{"compound": "Sc2TaNbSe8", "space_group": "C2, monoclinic", "method": "HSE06", "volume per atom [A^3/atom]": 23.0}
{"compound": "SnGe", "space_group": "Imm2, orthorhombic", "method": "PET-MAD-S 1.6+D3(BJ) (machine-learned potential)", "volume per atom [A^3/atom]": 28.6}
{"compound": "Sc4GaN5", "space_group": "R-3m, rhombohedral", "method": "r²SCAN+D3(BJ)", "volume per atom [A^3/atom]": 10.8}
{"compound": "SrCdSi", "space_group": "I-4m2", "method": "r²SCAN+D3(BJ)", "volume per atom [A^3/atom]": 26.1}
{"compound": "Hf2PdSi2", "space_group": "Immm, orthorhombic", "method": "r²SCAN+SOC", "volume per atom [A^3/atom]": 16.4}
{"compound": "Zr4GeC2As", "space_group": "P-6m2", "method": "HSE03", "volume per atom [A^3/atom]": 16.3}
{"compound": "Cd2PCl2", "space_group": "C2/m, monoclinic", "method": "WC", "volume per atom [A^3/atom]": 23.8, "observed": "Cd2PCl2 (P21/c): volume 23.90 Å³/atom (diffraction)"}
{"compound": "Cu4Ag4Ge", "space_group": "I4/mmm, tetragonal", "method": "GGA-PBEsol", "volume per atom [A^3/atom]": 14.4}
{"compound": "CaMgSi", "space_group": "P4/nmm", "method": "r²SCAN+D3(BJ)", "volume per atom [A^3/atom]": 22.8, "observed": "CaMgSi (Pnma): volume 22.68 Å³/atom (100 K, diffraction)"}
{"compound": "ZnGaAlS2O2", "space_group": "C2, monoclinic", "method": "MACE-MPA-0 (machine-learned potential)", "volume per atom [A^3/atom]": 16.7}
{"compound": "Cu4Co4Pt2MnNi", "space_group": "I4/mmm, tetragonal", "method": "HSE06", "volume per atom [A^3/atom]": 13.2}
{"compound": "MgTe", "space_group": "R3m, rhombohedral", "method": "MACE-MPA-0 (machine-learned potential)", "volume per atom [A^3/atom]": 34.4, "observed": "MgTe (P63mc): volume 33.00 Å³/atom (diffraction)"}
{"compound": "Ti2MoB6", "space_group": "P6/mmm", "method": "r²SCAN", "volume per atom [A^3/atom]": 8.5}
{"compound": "NaAgAl2S2Te2", "space_group": "C2, monoclinic", "method": "HSE06", "volume per atom [A^3/atom]": 26.5}
{"compound": "CdHg2Zn2S5", "space_group": "R3m, rhombohedral", "method": "r²SCAN+D3(BJ)", "volume per atom [A^3/atom]": 22.8}
{"compound": "MgHg3Se3Te", "space_group": "Pmm2, orthorhombic", "method": "PET-OMAD-S (machine-learned potential)", "volume per atom [A^3/atom]": 29.5}
{"compound": "CsNaMg2Bi2", "space_group": "P4mm", "method": "r²SCAN", "volume per atom [A^3/atom]": 36.4}
{"compound": "Ag5Pd", "space_group": "R32", "method": "r²SCAN", "volume per atom [A^3/atom]": 16.8}
{"compound": "InGaTe", "space_group": "P3m1, trigonal", "system": "under uniaxial strain of +1% in the [0001] direction", "method": "PET-OMAD-S (machine-learned potential)", "volume per atom [A^3/atom]": 26.5}
{"compound": "Zr2PdSb3", "space_group": "P-4m2, tetragonal", "system": "+3% (001) biaxial strain", "method": "GGA-PBEsol", "volume per atom [A^3/atom]": 22.5}
{"compound": "Ti3MoCuNi", "space_group": "I4/mmm, tetragonal", "system": "+1% (110) biaxial strain", "method": "CHGNet 0.3.0 (machine-learned potential)", "volume per atom [A^3/atom]": 14.7}
{"compound": "RbCsI2Se6", "space_group": "Pm, monoclinic", "method": "r²SCAN", "volume per atom [A^3/atom]": 38.4}
{"compound": "Pt2Se3Te", "space_group": "P3m1", "system": "+2% uniaxial strain along [1-100]", "method": "r²SCAN+D3(BJ)", "volume per atom [A^3/atom]": 21.7}
{"compound": "GeAs", "space_group": "I4mm, tetragonal", "method": "PET-OMat-S (machine-learned potential)", "volume per atom [A^3/atom]": 21.2}
{"compound": "LuScAl4S8", "space_group": "C2/m", "method": "HISS", "volume per atom [A^3/atom]": 19.4}
{"compound": "CuAl", "space_group": "Pmma, orthorhombic", "method": "r²SCAN", "volume per atom [A^3/atom]": 13.0, "observed": "CuAl (C2/m): volume 14.03 Å³/atom (diffraction)"}
{"compound": "InHCl", "space_group": "I4/mmm, tetragonal", "method": "WC", "volume per atom [A^3/atom]": 23.9}
{"compound": "NaCl-type MgSe", "system": "under uniaxial strain of -2% in the [111] direction", "method": "GGA-PBEsol", "volume per atom [A^3/atom]": 20.0}
{"compound": "SnBi4Se7", "space_group": "P-3m1", "method": "r²SCAN+rVV10", "volume per atom [A^3/atom]": 28.6}
{"compound": "AgIF6", "space_group": "Fm-3m, cubic", "method": "r²SCAN", "volume per atom [A^3/atom]": 21.3}
{"compound": "Sr2Cu2InSi", "space_group": "P4mm, tetragonal", "method": "r²SCAN", "volume per atom [A^3/atom]": 24.0}
{"compound": "Hg3SeTe2", "space_group": "Pmm2", "method": "Stillinger-Weber (force field)", "volume per atom [A^3/atom]": 31.8}